[HSE06 hybrid DFT] Eu3Fe5O12 [Ia-3d]: computed VBM–CBM gap = 2.79 eV
[PBE+D3] Nd2Ti2O7 [P21]: enthalpy of formation = -3.34 eV atom⁻¹
[PBE+D3] KSbSe2 [P-1]: enthalpy of formation = -0.70 eV atom⁻¹
[r2SCAN meta-GGA] orthorhombic lead chloride: cell length a = 7.673 angstrom, b-axis length = 4.551 angstrom, c-axis length = 9.180 angstrom; vs measured: a = 7.608, b = 4.525, c = 9.03 Å (on the paper's own axes)
[BEEF-vdW] orthorhombic lithium thioindate: V/N = 23.5 Å³/atom; vs measured: volume = 22.43 Å³/atom (diffraction)
[r2SCAN meta-GGA] KCu4AsS4 [P21]: enthalpy of formation = -0.47 eV atom⁻¹
[HSE06 hybrid DFT] Cu2O(SO4) [C2/m]: spin moment of copper = 0.75 Bohr magnetons; vs measured: ordered moment = 0.86 μB (monoclinic dolerophanite, for Cu, 1.5 K, neutron powder diffraction)
[r2SCAN+rVV10] full-Heusler Ru2MnSi: V/N = 12.6 Å³/atom
[HSE06+D3] Pb2NbO2(SeO3)2Cl [P21]: V/N = 16.1 Å³/atom; vs measured: volume = 16.40 Å³/atom (293 K, diffraction)
[vdW-DF2] PbFCl-type strontium fluorochloride: shear modulus (isotropic average) = 24.4 GPa, isotropic Young's modulus = 63.1 GPa, isotropic Poisson's ratio = 0.291, C11 = 85.4 GPa, C12 = 26.9 GPa, C13 = 39.1 GPa; vs measured: C11 = 93.8 GPa (ultrasonic and Brillouin scattering), C12 = 29.6 GPa (ultrasonic and Brillouin scattering)
[r2SCAN0] anglesite (PbSO4) [Pnma]: computed VBM–CBM gap = 6.72 eV
[B3LYP] spinel zinc thiochromite [Fd-3m] (remark: the highest polar mode's): zone-centre transverse optical phonon frequency = 359 cm-1